Simulation summary

Q: What does PBEsol give for the (001) surface of CaMgSi [Pnma] (t$_{film}$ = 8.2 Å)?
A: The E$_{vac}$ − E$_{CBM}$ is 2.48 eV.

Task: estimate the PBE result for the (0001) surface of KMo$_3$S$_3$ [P6$_3$/m] (t$_{film}$ = 8.8 Å).
Answer: E$_{vac}$ − E$_{CBM}$ 4.17 eV

Task: estimate the PBE+D3(BJ) result for a 2D form of MoS$_4$W [Pmma] (2 monolayers).
Answer: E$_{vac}$ − E$_{CBM}$ 4.19 eV

Task: estimate the HSE06@PBE result for the (100) surface of CsO$_2$Rb [Imm2] (t$_{film}$ = 8.4 Å).
Answer: E$_{vac}$ − E$_{CBM}$ 0.82 eV

Task: estimate the r2SCAN result for the (11-20) surface of CdHgSSe [R3m] (t$_{film}$ = 8.5 Å).
Answer: E$_{vac}$ − E$_{CBM}$ 4.54 eV

Q: What does WC give for the (110) surface of zinc blende HgSe [F-43m] (t$_{film}$ = 6.6 Å)?
A: The E$_{vac}$ − E$_{CBM}$ is 4.35 eV.

Task: estimate the PBE result for the (11-20) surface of AlInPSb [P3m1] (t$_{film}$ = 4.3 Å).
Answer: E$_{vac}$ − E$_{CBM}$ 3.73 eV

Task: estimate the r2SCAN result for the (100) surface of MgTe$_3$Zn$_2$ [Imm2] (t$_{film}$ = 6.5 Å).
Answer: E$_{vac}$ − E$_{CBM}$ 3.43 eV

Task: estimate the LDA result for the (11-20) surface of AlGa$_2$N$_3$ [P3m1] (t$_{film}$ = 4.7 Å).
Answer: E$_{vac}$ − E$_{CBM}$ 4.40 eV

Q: What does PBE give for a 2D form of Hf$_3$Se$_8$Ti?
A: The E$_{vac}$ − E$_{CBM}$ is 5.29 eV.

Task: estimate the LDA result for the (11-20) surface of AlInP$_2$ [R3m] (t$_{film}$ = 6.0 Å).
Answer: E$_{vac}$ − E$_{CBM}$ 5.12 eV

Task: estimate the r2SCAN+D3(BJ) result for a sheet of GaS [R-3m] (2 layers).
Answer: E$_{vac}$ − E$_{CBM}$ 3.73 eV

Task: estimate the PBEsol result for the (001) surface of halite (ClNa) (t$_{film}$ = 14.0 Å).
Answer: E$_{vac}$ − E$_{CBM}$ 1.69 eV
Measurements on ClNa (Fm-3m) find an electron affinity of 0.8 eV (published photoelectric threshold minus luminescence-excitation gap).

Task: estimate the PBE result for the (010) surface of AlO$_2$Rb [Pna2$_1$] (t$_{film}$ = 11.9 Å).
Answer: E$_{vac}$ − E$_{CBM}$ 1.71 eV

Q: What does LDA give for the (010) surface of CCsN [Amm2] (t$_{film}$ = 17.2 Å)?
A: The E$_{vac}$ − E$_{CBM}$ is 1.84 eV.

Q: What does LDA give for a neutral aluminum-site vacancy (V_{Al}) in a sheet of AlCl3 (simulation box of 32 atoms)?
A: The E$_{vac}$ − E$_{CBM}$ is 7.01 eV.

Task: estimate the r2SCAN result for the (110) surface of chalcopyrite CuSe$_2$Tl (t$_{film}$ = 6.2 Å).
Answer: E$_{vac}$ − E$_{CBM}$ 4.76 eV

Task: estimate the PBEsol result for the (11-20) surface of SiSn [P6$_3$mc] (hydrogen-terminated film, 6.3 Å thick).
Answer: E$_{vac}$ − E$_{CBM}$ 3.10 eV

Q: What does PBEsol give for the (100) surface of rutile O$_2$Ti [P4$_2$/mnm] (t$_{film}$ = 13.9 Å)?
A: The E$_{vac}$ − E$_{CBM}$ is 5.42 eV.
As measured, O2Ti (rutile, P42/mnm) has an electron affinity of 4 eV (single crystal, vacuum-reduced n-type, derived using Au work function 4.9 eV, Au Schottky barrier height).

Q: What does LDA give for a 2D form of C$_2$O$_4$Pb [P-1] (1 ML)?
A: The E$_{vac}$ − E$_{CBM}$ is 3.32 eV.

Task: estimate the PBEsol result for the (110) surface of half-Heusler BiCoZr (t$_{film}$ = 4.3 Å).
Answer: E$_{vac}$ − E$_{CBM}$ 3.81 eV

Q: What does WC give for the (010) surface of α-PbO2-type GeO2 [Pbcn] (13.5 Å film)?
A: The E$_{vac}$ − E$_{CBM}$ is 6.50 eV.

Task: estimate the PBEsol result for a 2D form of InTe.
Answer: E$_{vac}$ − E$_{CBM}$ 3.81 eV

Task: estimate the HSE06+D3(BJ) result for the (11-20) surface of HgSTeZn [P3m1] (t$_{film}$ = 4.3 Å).
Answer: E$_{vac}$ − E$_{CBM}$ 3.38 eV

Q: What does LDA give for the (11-20) surface of GaAl2As3 [P3m1] (4.0 Å film)?
A: The E$_{vac}$ − E$_{CBM}$ is 3.93 eV.

Task: estimate the PBE result for the (100) surface of Al$_2$InP$_3$ [Imm2] (t$_{film}$ = 8.0 Å).
Answer: E$_{vac}$ − E$_{CBM}$ 4.11 eV

Task: estimate the PBEsol result for a slab model of the (11-20) surface of AlBN$_2$ (t$_{film}$ ≈ 7 Å, surface ∥ parent {110}_cubic, outermost Al → Sc).
Answer: E$_{vac}$ − E$_{CBM}$ 1.37 eV

Task: estimate the PBEsol result for the (100) surface of Ag$_2$AsKO$_4$ [I-42m] (t$_{film}$ = 5.9 Å).
Answer: E$_{vac}$ − E$_{CBM}$ 4.42 eV

Q: What does LDA give for a slab model of the (100) surface of HfO$_2$ (roughly 9 angstroms thick)?
A: The E$_{vac}$ − E$_{CBM}$ is 2.38 eV.

Task: estimate the PBEsol result for the (11-20) surface of AlGaN$_2$ [R3m] (t$_{film}$ = 9.4 Å).
Answer: E$_{vac}$ − E$_{CBM}$ 3.70 eV

Q: What does r2SCAN give for the (110) surface of zinc blende AlP [F-43m] (t$_{film}$ = 15.5 Å)?
A: The E$_{vac}$ − E$_{CBM}$ is 4.38 eV.

Q: What does PBEsol give for the (100) surface of GePbSSe [Pmn2$_1$] (t$_{film}$ = 8.0 Å)?
A: The E$_{vac}$ − E$_{CBM}$ is 3.81 eV.